* rhombohedral Y3MoS6 [R-3]: SOGGA (remark: not the ground state; doubtful: the cells may be in different spin or electronic states, so their differences needn't come from the stated change) density of states within about 0.4 eV of the Fermi level 0.347 states/eV per atom
* rhombohedral ScZr2Rh4Zn [R-3m]: r²SCAN volume 16 Å³ per atom
* K2NiF4-type calcium orthogermanate [I4/mmm], +0.75% equibiaxial strain in (001): GGA-PBEsol hole mass (harmonic mean over directions) 1.227 m_e, energy relative to the unstrained cell 0.963 meV/atom, mean in-plane stress, positive in tension 1.826 GPa
* 1T-MoS2 [P-3m1], at 2 GPa: r2SCAN+D3(BJ) lattice constant a 3.200 Å, lattice constant c 5.748 Å, density 5.214 g/cm³, mean distance to the nearest neighbour 2.408 Å, shortest distance from Mo to its first shell of neighbours 2.408 Å, longest distance from Mo to its first shell of neighbours 2.408 Å [experiment: MoS2 (P-3m1) at ambient pressure: a = 3.19, c = 5.945 Å (single crystal, 293 K, single-crystal X-ray diffraction); MoS2 (molybdenite 2H, P63/mmc) at ambient pressure: density 4.999 g/cm³ (X-ray density)]
* monoclinic Sn6CSe2 [C2/m]: TM formation energy 0.1 eV per atom
* Co5Al7 [Amm2]: GAM density of states within about 0.4 eV of the Fermi level 0.852 states/eV per atom, spin polarisation near the Fermi level -43.23 %, largest spin moment on one atom 1.194 μB
* monoclinic CoNi2 [C2/m]: PET-OMat-S (machine-learned potential) volume 11 Å³ per atom
* rhombohedral Lu4Co2NiZn [R-3m]: SevenNet-l3i5 (machine-learned potential) formation energy -0.3 eV per atom